DFT results

1. KY$_2$CuS$_4$ in Cmcm: DFT (r2SCAN) modulus of rigidity 35 GPa, elastic modulus (E) 87 GPa
2. FePt$_5$ in Cmmm: DFT (r2SCAN) compression modulus 253 GPa
3. K2NiF4-type Sr$_2$CoO$_4$: DFT (r2SCAN) D$_{calc}$ 5.54 g cm⁻³, decomposition energy (negative if stable) 18 meV/atom, atomization energy per atom 5.11 eV atom⁻¹, N(E$_F$) 0.29 per eV per atom
4. Cu$_6$Ga$_5$ in Cm: DFT (r2SCAN) D$_{calc}$ 8.11 g cm⁻³, decomposition energy (negative if stable) 112 meV/atom, atomization energy per atom 3.42 eV atom⁻¹, N(E$_F$) 0.26 per eV per atom
5. Ca$_3$Sn$_2$O$_7$ in Cmc2$_1$: r²SCANh calculated lowest direct bandgap 4.46 eV, D$_{calc}$ 5.03 g cm⁻³, decomposition energy (negative if stable) 24 meV/atom
6. GeMoO$_4$ in I4$_1$md: DFT (r2SCAN) enthalpy of formation -1.88 eV atom⁻¹
7. LiPrS$_2$ in R-3m: G₀W₀@HSE06 (remark: 4f levels left out) minimum direct G0W0 band gap (HSE06 starting point) 4.32 eV, minimum direct gap minus fundamental gap (G0W0 on HSE06) 0.86 eV
8. Zr$_6$NiBi$_2$ in P-62m: DFT (r2SCAN) D$_{calc}$ 8.53 g cm⁻³, decomposition energy (negative if stable) -55 meV/atom, atomization energy per atom 5.26 eV atom⁻¹, N(E$_F$) 0.72 per eV per atom
9. Ti$_3$ZnC$_2$ in P6$_3$/mmc: DFT (PBEsol) volume 12.3 Å^3/atom
10. chalcopyrite-type BeSiP$_2$: LAK enthalpy of formation -0.45 eV atom⁻¹
11. Re2Be in I4/mcm: r²SCAN+DMFT at 600 K with a fixed double counting share of the density of states projected onto magnetic ions at the poorer gap edge in dynamical mean-field theory (0 if there is no gap or a wide band sets it) 0.00 %
12. CsCl-type iron rhodium: DFT (r2SCAN) fully quasi-harmonic mean linear thermal expansivity at T = 300 K computed with r2SCAN 9.4 10⁻⁶/K, percentage of the positive CTE contribution offset by negative-Grüneisen modes at 300 K (r2SCAN) 0.00 % [measured: linear thermal expansion coefficient 9.5 10⁻⁶/K (295 K, measured value quoted from Ibarra and Algarabel)]
13. Ba$_3$AlO$_5$ in I4/mcm: DFT (r2SCAN) volume 16.9 Å^3/atom
14. NaLa(CO3)2 in Pmc21: r²SCAN+rVV10 D$_{calc}$ 3.97 g cm⁻³, decomposition energy (negative if stable) -51 meV/atom, atomization energy per atom 6.14 eV atom⁻¹
15. Ba$_2$Ca$_2$Sb$_2$O in I4/mmm: hybrid DFT (HSE06) calculated energy band gap 0.95 eV
16. ordered Sr$_{0.25}$Ca$_{0.75}$RuO$_3$ in Pm: derived from VASP (r²SCAN) and from the RPA on formation and cohesion (on r²SCAN's orbitals) ΔE$_f$(RPA) − ΔE$_f$(DFT) 0.12 eV atom⁻¹
17. sodium hexafluoroindate (Na$_3$InF$_6$) in P2$_1$/c: hybrid DFT (HSE06) calculated lowest direct bandgap 7.64 eV
18. GeV3O9 in Cc: r²SCAN+U enthalpy of formation -2.19 eV atom⁻¹
19. MnSb$_2$F$_{12}$ in P-1: hybrid DFT (HSE06) calculated energy band gap 4.31 eV
20. Mg$_2$Nb$_2$O$_7$ in P2$_1$/c: G₀W₀@r²SCAN (with r²SCAN's spin-orbit coupling added) calculated min. direct gap (G0W0, incl. SOC) 5.30 eV, calculated E$_g$,dir − E$_g$ (G0W0+SOC) 0.07 eV
21. K$_2$NaInAs$_2$ in Ibam: r²SCAN+rVV10 compression modulus 25 GPa
22. orthorhombic magnesium germanium nitride(010) surface in Pna2$_1$: DFT (r2SCAN) E$_{surf}$ 1.87 J m⁻²
23. CaCoB in P4/nmm: r²SCAN+rVV10 D$_{calc}$ 3.60 g cm⁻³, decomposition energy (negative if stable) -18 meV/atom, atomization energy per atom 4.79 eV atom⁻¹, N(E$_F$) 0.18 per eV per atom
24. In$_2$O(PO$_4$) in C2/m: DFT (r2SCAN) D$_{calc}$ 5.45 g cm⁻³, decomposition energy (negative if stable) 61 meV/atom, atomization energy per atom 4.83 eV atom⁻¹